1. triclinic CaBi6O4(PO4)4 (P-1, no. 2): DFT (r2SCAN) V/N 13.5 Å³/atom; vs experiment: volume = 13.41 Å³/atom (293 K, diffraction)
2. rhombohedral Mg3RuO6 (R-3, no. 148): DFT (r2SCAN) V/N 10.7 Å³/atom